Calculations on PaAuGe in No. 62 with r2SCAN yield a volume per atom of 20.9 Å3/atom.
Calculations on HfCuSi2 in No. 129 with PBEsol yield a crystal density of 8.37 g/cm^3, an energy relative to competing phases of 4 meV atom⁻¹ and a DOS(EF) of 0.38 per eV per atom.
With r2SCAN, we obtain for Ti3Zn4Al5 in No. 47 a total magnetic moment per atom of 0.00 Bohr magnetons per atom.
With r2SCAN+rVV10, we obtain for the (101) surface plane of CdAs4 in No. 92 an ionization potential of 4.88 eV.
In the lab, CuTaO3 (R-3c) shows a band gap of 2.23 eV (powder, diffuse reflectance). With r2SCAN+U, we obtain for CuTaO3 in No. 12 a calculated smallest valence-to-conduction band separation at the same k-point of 2.35 eV.
With the bands' velocities (r2SCAN, with PBEsol's spin-orbit correction), we obtain for Sc3Sb2Te in Immm a r2SCAN plasma energy including any spin-orbit correction of 3.67 eV.
Calculations on NaLiZn4In2Te8 in No. 81 with AMSET (on r2SCAN's bands) yield a μn (photodiode) of 361.5 cm²/Vs and a photodiode hole mobility μh of 35.2 cm²/Vs.
Calculations on the (110) surface plane of gallium antimonate in No. 109 with r2SCAN yield a surface energy of 1.34 J/m².
With r2SCAN+U, we obtain for CuGeF6 in P-1 a formation energy of -2.37 eV per atom.
With G0W0@r2SCAN, we obtain for α-lithium aluminium oxide in No. 166 a calculated lowest direct energy gap at the G0W0 level including spin–orbit interaction of 10.30 eV and a calculated difference between the direct and fundamental band gaps (G0W0+SOC) of 0.12 eV.
Calculations on the (112) surface plane of YRe2AlC in No. 63 with r2SCAN yield a surface energy of 1.90 J/m².
Calculations on Ti6ReN4 in No. 139 with r2SCAN yield a line resistivity at 8 nm linewidth and 300 K (square cross-section, r2SCAN) of 34.6 μΩ-cm.
With r2SCAN+rVV10, we obtain for GaGe2SbTe6 in P312 a modulus of rigidity (G) of 14 GPa and an E-modulus of 35 GPa.
With HSE06, we obtain for GaGeSe in No. 166 a minimum direct CB1–CB2 splitting near the CBM (HSE06, up to 5 eV) of 1.02 eV and an average in-plane electron effective mass (HSE06) of 0.13 m_e.
Calculations on the (11-20) surface plane of trizinc tellurate in No. 148 with r2SCAN yield an ionization potential of 6.69 eV.
Calculations on ordered Hf2.5Zr0.5N2 in No. 12 with r2SCAN yield a volume per atom of 14.0 Å3/atom.
Calculations on CoMoTe4 in No. 160 with r2SCAN+rVV10 yield a B0 of 48 GPa.
Calculations on In3AlGeSiAs4 in No. 8 with HSE06 yield a calculated smallest valence-to-conduction band separation at the same k-point of 1.06 eV.
Calculations on YAlB4 in No. 55 with r2SCAN+rVV10 yield a volume per atom of 10.2 Å3/atom.
Calculations on CsKPdC2 in No. 92 with r2SCAN yield a total magnetic moment per atom of 0.00 Bohr magnetons per atom.
With r2SCAN, we obtain for the (11-23) surface plane of Sr3Mg2CdZn3Sb6 in No. 157 a surface energy of 0.44 J/m².
Calculations on KGaSb4 in No. 62 (temperature: 600, bands: hse06, carriers: holes, doping: 19) with AMSET without the carriers' screening of phonons (r2SCAN's bands fitted to HSE06's, with spin-orbit coupling) yield a μp at 600 K from AMSET of 46 cm²/Vs, an AMSET hole mobility along the second-best axis at 600 K of 39 cm²/Vs, a POP share of the total hole scattering rate at 600 K (pure crystal) of 89 %, a polar optical phonon scattering rate of holes in the pure crystal at 600 K of 59.0 per ps, an AMSET-calculated mobility at 600 K for a hole concentration of 10¹⁹ cm⁻³ of 34 cm²/Vs and an AMSET electrical conductivity at 600 K for a hole concentration of 10¹⁹ cm⁻³ of 54 S/cm.
Calculations on CuHgO2 in No. 88 (temperature: 300) with Boltzmann equation in PET-OMat, on a structure that the potential relaxed and DFT didn't yield an orientationally averaged κph at T = 300 K from the BTE with MLIP force constants of 4.01 W m-1 K-1, a lattice thermal conductivity along the most conductive direction at 300 K from the Boltzmann transport equation with a machine-learned potential of 4.28 W m-1 K-1, a smallest principal value of the MLIP-based BTE lattice thermal conductivity tensor at 300 K of 3.46 W m-1 K-1, an anisotropy factor κ_lat(max)/κ_lat(min) at T = 300 K from the BTE with MLIP force constants of 1.24, an average isotopically pure lattice thermal conductivity at 300 K (BTE, machine-learning potential) of 4.05 W m-1 K-1 and an average phonon broadening relative to mode frequency at 300 K from the BTE with a machine-learning force field of 1.97 %.
With r2SCAN, we obtain for NdZr3F15 in R3m (remark: 4f moments left out) a total magnetic moment per atom of 0.00 Bohr magnetons per atom.